crystal & space group & case & method & remark & result & experiment \\
\hline
GeNbCSn & No. 25 & - & optB88-vdW & - & formation energy 0.6 eV per atom & - \\
MnP-type nickel monosilicide & No. 62 & +1.12% [100]/[010] shear strain & GFN1-xTB (tight binding) & doubtful: it relaxed to a cell whose proportions differ from the given one's by over 8% & energy relative to the unstrained structure 0.174 meV per atom; shear stress 0.416 GPa & - \\
ZnMn & No. 221 & - & PBEsol & - & mass density 7.858 g/cm3; average nearest-neighbor distance 2.547 angstrom; a-axis lattice constant 2.940 angstrom; average nearest-neighbor distance at the 8-coordinate Zn site 2.547 angstrom & a = 3.07 Å (diffraction) \\
PbZnI4 & P3m1 & - & PET-OMat-S+D3(BJ) (machine-learned potential) & - & minimum optical phonon frequency ω$_{min}$ at the Γ point (imaginary modes negative) 15.56 cm-1 & - \\
RuCoNi$_{2}$ & No. 160 & - & r2SCAN+rVV10 & - & magnetic moment 0.7 μ_B/atom & - \\
ordered PtPdGe$_{0.5}$Si$_{0.5}$ & No. 8 & - & r2SCAN & - & a-axis lattice constant 7.264 angstrom; lattice constant b 3.956 angstrom; unit-cell parameter c 13.41 angstrom; mass density 12.21 g/cm3; average nearest-neighbor distance 2.454 angstrom; β angle of the conventional unit cell 96.60 ° & - \\
TaWSe$_{4}$ & No. 187 & biaxially strained by +1% in the (0001) plane & r2SCAN & - & average DOS within approximately ±0.2 eV of the Fermi level 0.411 states/eV per atom & - \\
zinc-blende indium monoantimonide & No. 216 & biaxially strained by -2% in the (111) plane & PBEsol & - & energy relative to the unstrained structure 8.612 meV per atom; mean in-plane normal stress in the tension-positive convention -1.915 GPa & - \\
TlMn$_{7}$O$_{12}$ & No. 204 & - & r2SCAN & - & magnetic moment 1.3 μ_B/atom & - \\
Mo4S7Se & P3m1 & - & LDA & - & calculated direct band gap 1.355 eV & - \\
MnCoPt$_{3}$Pd$_{3}$ & No. 115 & -3.6% [001] uniaxial strain & PBE & - & magnetic moment 1.0 μ_B/atom & - \\
ordered Ge$_{0.25}$Si$_{0.75}$ & No. 42 & -0.5% [001] uniaxial strain & SevenNet-l3i5 (machine-learned potential) & - & energy relative to the unstrained structure 0.130 meV per atom; σ (uniaxial, tension positive) -0.376 GPa & - \\
Al4PAs3 & Pmm2 & - & PET-MAD-S 1.6+D3(BJ) (machine-learned potential) & - & Voigt–Reuss–Hill shear modulus 42.04 GPa; Hill-averaged Young's modulus 105.7 GPa; ν$_{VRH}$ 0.257; empirical Vickers hardness estimate 6.348 GPa; polycrystalline P-wave velocity 6.119 km/s; polycrystalline transverse sound velocity 3.499 km/s & - \\
MgZn4O5 & I-4m2 & at 7.5 GPa & SCAN & - & m$_{e}$* 0.24 m_e & - \\
ordered Ge$_{0.375}$Si$_{0.625}$ & No. 38 & biaxially strained by -2% in the (100) plane & PBEsol & doubtful: the gap is so narrow that the bands may be crossed or inverted & calculated bandgap energy 0.1 eV & - \\
MgCdZnTe$_{3}$ & No. 156 & - & PBE & - & m$_{e}$* 0.10 m_e & - \\
ordered Al$_{0.5}$Ga$_{0.5}$N & No. 156 & biaxially strained by -2% in the (11$\bar{2}$0) plane & r2SCAN & without LO-TO splitting & highest optical phonon frequency at Γ 748 cm-1 & - \\
ReWS$_{2}$Se$_{2}$ & No. 187 & - & PBE+D3(BJ) & - & density of states at the Fermi level 0.407 states/eV per atom & - \\
MoReS$_{4}$ & No. 187 & - & LDA & - & magnetic moment 0.0 μ_B/atom & - \\
scandium orthoniobate & No. 115 & under 3 GPa pressure & HSE06 & - & calculated direct band gap 3.629 eV & ScNbO4 (P2/c): optical gap = 4.8 eV (from a fit with excitons, not a Tauc plot, at room temperature, by diffuse reflectance, on a powder) \\
cubic SrHfO3 & Pm-3m & at 3 GPa & GW (G₀W₀@PBE) & - & calculated bandgap energy 5.5 eV & SrHfO3 (cubic perovskite, Pm-3m) at ambient pressure: band gap = 6.1 eV \\
α-ZrSi & Pnma & +3% biaxial strain in the (001) plane & PBEsol & - & average DOS within approximately ±0.2 eV of the Fermi level 0.263 states/eV per atom; energy relative to the unstrained structure 28.76 meV per atom; mean in-plane normal stress in the tension-positive convention 8.376 GPa & - \\
lead(II) zirconate & No. 38 & biaxially strained by +2.4% in the (001) plane & PBE & - & a-axis lattice constant 4.263 angstrom; lattice constant b 6.067 angstrom; unit-cell parameter c 5.953 angstrom; mass density 7.473 g/cm3; average nearest-neighbor distance 2.124 angstrom; d$_{min}$(Zr–first shell) 2.039 angstrom & PbZrO3 (Amm2): a = 4.134, b = 5.89, c = 5.897 Å (diffraction, on the paper's own axes); unstrained PbZrO3 (Pbam): density = 8.3 g/cm³ \\
VNbC$_{2}$ & No. 187 & - & PET-OMat-S (machine-learned potential) & - & formation energy -0.4 eV per atom & - \\